Crystal, Symmetry, Case, Method, Volume [Å³/atom], experiment
CdRhNiPb, No. 216, -, HSE06, 16.5, -
zinc titanium nitride, No. 122, +3% biaxial strain in the (001) plane, PBEsol, 12.0, -
ZnIr2Sn2, No. 164, -, r2SCAN, 18.1, -
zircon (ZrSiO4), -, -1% biaxial strain in the (110) plane, PBEsol, 10.8, unstrained ZrSiO4 (I41/amd): volume 10.94 Å³/atom (diffraction)
LaAu2Si2, No. 139, -, vdW-DF2, 22.0, volume 19.15 Å³/atom (diffraction)
CuAlS2, P-4m2, at 9 GPa, PBEsol, 16.6, CuAlS2 (I-42d) at ambient pressure: volume 18.38 Å³/atom (diffraction)
V4W, R-3m, -, PET-OMat-S (machine-learned potential), 14.0, -
Cs2PbCl4Br2, No. 139, -, MS-PBEl, 39.7, -
HfZr3Au2, P4mm, -, r2SCAN+SOC, 20.9, -
MgS, P42/mnm, +2% biaxial strain in the (110) plane, PBEsol, 23.9, unstrained MgS (Fm-3m): volume 17.61 Å³/atom (diffraction)
AgCu2Pt, No. 187, -, EAM (force field), 13.9, -
Ge2AsP, No. 109, -, r2SCAN, 19.1, -
2H-carborundum, -, +1.2% uniaxial strain along [1-100], Tersoff (force field), 10.4, unstrained SiC (P63mc): volume 10.34 Å³/atom (diffraction)
NbTaAl2, No. 65, -, r2SCAN, 16.6, -
SrCaSi, No. 131, -, r2SCAN, 34.0, SrCaSi (Pnma): volume 30.63 Å³/atom (diffraction)
CaRuP, P4/nmm, -, PBEsol, 18.3, -
K3RbS2, No. 115, at 0.5 GPa, PET-OMat-S (machine-learned potential), 35.1, -
HfVAl6, P4/mmm, -, LDA, 15.3, -
MgAgZn2, No. 139, -, HSE06, 16.6, -
LaHCl2, R3m, -, SevenNet-l3i5+D3(BJ) (machine-learned potential), 22.1, -
In3AlP2As2, No. 38, +0.5% uniaxial strain along [001], PET-OMAD-S (machine-learned potential), 25.4, -
Sc2SbBi, No. 194, at 1.5 GPa, SevenNet-0 (machine-learned potential), 26.0, -
Be2ZnCdSe4, No. 7, -, r2SCAN, 21.0, -
AgScSe2, No. 166, -, HSE06, 26.7, -
TaCr2N, No. 65, -, AM05, 11.4, -
CoNi5, No. 65, -, r2SCAN, 10.6, -
BeCd2Zn2Te5, No. 160, -, HSE06, 30.1, -
HfNb2TaC4, No. 10, -, HSE06, 11.3, -
Hf3N, No. 182, -, HSE06, 17.5, -
CaMn3O6, No. 146, -, r2SCAN, 10.7, CaMn3O6 (P21/c): volume 10.85 Å³/atom (diffraction)
Al4As3Sb, R3m, -, r2SCAN, 24.4, -
barium aluminum sulfide, No. 97, -, PBEsol, 24.8, -